At the WC level, La2BiAlO6 in R-3 shows a hole mass (harmonic mean over directions) of 2.010 m_e.

At the PBE+D3(BJ) level, WMo3Se8 in P-6m2 (+4.5% shear strain between [0001] and [11-20]) shows a computed band gap of 0.74 eV.

According to DFT (PBEsol), In2GaAlSb4 in R3m has a shear modulus (Hill average) of 23.48 GPa, a Young's modulus (Hill average) of 60.36 GPa, an elastic constant C11 of 81.37 GPa, an elastic constant C12 of 32.14 GPa, an elastic constant C13 of 26.34 GPa and an elastic constant C33 of 88.93 GPa.

According to EAM (force field), Fe2Ni in Cmme has a lowest optical phonon at the zone centre (negative if imaginary) of -44.58 cm⁻¹.

At the GLLB-SC level, CsTlP2S6 in Imm2, orthorhombic (+2.4% biaxial strain parallel to (100)) shows a computed smallest direct gap of 3.402 eV.

At the PBE+D3(BJ) level, Sb2Se2Te in R3m (+1% biaxial strain in the (0001) plane) shows a volume of 28.1 Å³/atom. In experiments on unstrained Sb2Se2Te (R3m), the volume is 28.79 Å³/atom (diffraction).

At the LAK level, AuInSe2 (gold indium selenide) in P3m1, trigonal shows a computed band gap of 0.00 eV.

At the DFT (LDA) level, KSrCO3F in P-6m2 shows a mean electron effective mass of 0.58 m_e.

At the PET-OMat-S (machine-learned potential) level, hexagonal WC in P-6m2 (on the lattice of WN) (remark: without LO-TO splitting) shows a highest zone-center phonon frequency of 611 cm-1.

At the HSE06@PBE level, bismuth antimonate (BiSbO4) in Cmmm, orthorhombic (uniaxial strain ε = +0.8% along [001]) shows a computed band gap of 1.78 eV.

According to DFT (PBEsol), HfTiS4 (hafnium titanium sulfide) in P2_1/m, monoclinic has a computed smallest direct gap of 0.593 eV.

At the DFT (PBE) level, YScN2 (yttrium scandium nitride) in Cm, monoclinic shows a density of 5.109 g/cm³, a mean distance to the nearest neighbour of 2.310 Å, a lattice constant a of 11.56 Å, a lattice constant b of 6.683 Å, a lattice constant c of 5.777 Å and a β of the conventional cell of 109.5 °.

At the PET-OMat-S (machine-learned potential) level, Ag2AuCl3 in P-3m1 shows a volume of 22.0 Å³/atom.

At the DFT (PBEsol) level, CeCu2SiGe in I4mm (+0.8% biaxial strain in the (100) plane) shows a lattice constant c of 9.917 Å, a density of 7.422 g/cm³, a mean distance to the nearest neighbour of 2.524 Å, a shortest distance from Cu to its first shell of neighbours of 2.357 Å, a longest distance from Cu to its first shell of neighbours of 2.445 Å and a strain normal to the (100) plane of -0.509 %.

At the MS2 level, MnFeNi6 in P4/mmm shows a density of states within about 0.2 eV of the Fermi level of 0.411 states/eV per atom, a spin polarisation near the Fermi level of -22.97 % and a largest spin moment on one atom of 3.531 μB.

According to DFT (PBEsol), SiGe in P6_3/mmc, hexagonal has a volume of 17.7 Å³/atom.

At the DFT (PBEsol) level, CoNiGeSi in P2_1, monoclinic (-1% biaxial strain parallel to (001)) shows a density of states within about 0.2 eV of the Fermi level of 0.432 states/eV per atom, an energy relative to the unstrained cell of 2.102 meV/atom and a mean in-plane stress, positive in tension of -2.795 GPa.

According to PW91, HfMoN2 (hafnium molybdenum nitride) in P-3m1, trigonal ((10-10) in-plane biaxial strain of -3%, no out-of-plane cell relaxation) (remark: doubtful) has a mean Fermi velocity of 3.464 10⁵ m/s.

According to DFT (PBEsol), SnGeSi2O8 in Pm, monoclinic (-2% biaxial strain parallel to (001)) has a lattice constant a of 4.275 Å, a lattice constant b of 2.813 Å, a lattice constant c of 9.083 Å, a density of 5.709 g/cm³, a mean distance to the nearest neighbour of 1.831 Å and a shortest distance from O to its first shell of neighbours of 1.788 Å.

At the DFT (PBE) level, NiPd intermetallic in Pm-3m, cubic (external pressure of 1.5 GPa) shows a density of states within about 0.2 eV of the Fermi level of 1.384 states/eV per atom, a mean Fermi velocity of 3.059 10⁵ m/s, a spin polarisation near the Fermi level of -64.09 % and a largest spin moment on one atom of 0.802 μB.

At the DFT (r2SCAN) level, SnC in P-6m2 (remark: doubtful: it includes the strain energy of another functional's geometry) shows a formation energy of 1.63 eV/atom.

According to DFT (PBEsol), HfSn3S8 (hafnium tin sulfide) in R-3m, rhombohedral (+1% biaxial strain parallel to (0001)) has a mean electron effective mass of 0.43 m_e.

According to DFT (PBEsol), Ba2ZrPbO6 in Fm-3m (-0.75% biaxial strain in the (111) plane) has a computed smallest direct gap of 2.477 eV.

According to DFT (PBEsol), AlBN2 in P3m1, trigonal (-1% biaxial strain parallel to (0001)) (remark: without LO-TO splitting) has a highest zone-center phonon frequency of 1021 cm-1.